GaB$_{3}$N$_{2}$P$_{2}$ (P3m1)
functional: DFT-PBEsol
volume per atom: 10 Å^3/atom

MnCo (P4/mmm)
functional: WC
magnetic moment per atom: 0.4 μ_B/atom

β′-NbRu, -1% uniaxial strain along [110]
functional: DFT-PBE
volume per atom: 16 Å^3/atom
lab value: unstrained NbRu (P4/mmm): volume 15.21 Å³/atom (diffraction)

ordered Sc$_{0.125}$Ga$_{0.125}$Al$_{0.75}$N (C2/m)
functional: DFT-PBEsol
volume per atom: 9 Å^3/atom

Al$_{5}$GaP$_{6}$ (P31m)
functional: PBE+D3
remark: doubtful: it includes the strain energy of another functional's geometry
formation energy: -0.6 eV per atom

Mn$_{2}$Co$_{4}$GaSi (R-3m)
functional: DFT (r2SCAN)
average DOS within approximately ±0.2 eV of the Fermi level: 0.381 states/eV per atom
spin polarization around the Fermi energy: 72.13 %
maximum local spin moment: 2.934 μB

2H-SiC (P6$_{3}$mc), -1.5% uniaxial strain along [0001], other dimensions held
functional: DFT-PBEsol
lowest optical phonon frequency at Γ (imaginary shown as negative): 252.4 cm^-1

TaVP$_{2}$ (Pmm2)
functional: DFT-PBEsol
average DOS within approximately ±0.2 eV of the Fermi level: 0.243 states/eV per atom